First-principles data

Calculations on monoclinic BrCa₂N₂ in C2/c, monoclinic (-0.5% (010) biaxial strain) with DFT (PBEsol) yield a volume of 17.4 Å³ per atom. With DFT (PBEsol), we obtain for VO2 in Fm-3m a density of states within about 0.2 eV of the Fermi level of 0.660 states/eV per atom, a mean Fermi velocity of 1.449 10⁵ m/s, a spin polarisation near the Fermi level of 100 %, a shear modulus (Hill average) of 114.7 GPa, a Young's modulus (Hill average) of 303.5 GPa and an elastic constant C11 of 600.5 GPa. Calculations on C14H16Cu2N8S4 in P-1 (at 1 GPa) with PBEsol+DMFT yield a largest lasting moment of a d shell in the paramagnet of 0.104 μB and a largest instantaneous moment of a d shell of 0.432 μB. With SevenNet-l3i5 (machine-learned potential), we obtain for orthorhombic ordered Ba₀.₅Sr₀.₅Ge₂O₃ in Amm2, orthorhombic a volume of 18.4 Å³ per atom. With HSE06 hybrid DFT, we obtain for rhombohedral Ca₄HgSn₂ in R3̄m, rhombohedral (remark: doubtful: so small a gap may close between the k-points) a theoretical band gap of 0.03 eV. Calculations on monoclinic Ag₂O₄SiZn in Pc, monoclinic (+0.5% (010) biaxial strain) with r2SCAN meta-GGA yield a lattice constant a of 5.501 Å, a lattice constant b of 5.413 Å, a lattice constant c of 8.826 Å, a density of 5.947 g/cm³, a mean distance to the nearest neighbour of 1.851 Å and a shortest distance from Ag to its first shell of neighbours of 2.325 Å. Measurements on Ag2O4SiZn (Pc) find a = 5.42 Å (powder X-ray diffraction, on the paper's own axes). With RPA@r²SCAN, we obtain for HgN2 in C2/m an energy of formation of 0.05 eV per atom. With mBEEF, we obtain for tetragonal Ag₁₂FeIn₃ in P4/mmm, tetragonal a density of states within about 0.4 eV of the Fermi level of 0.369 states/eV per atom, a spin polarisation near the Fermi level of -21.54 % and a largest spin moment on one atom of 3.088 μB.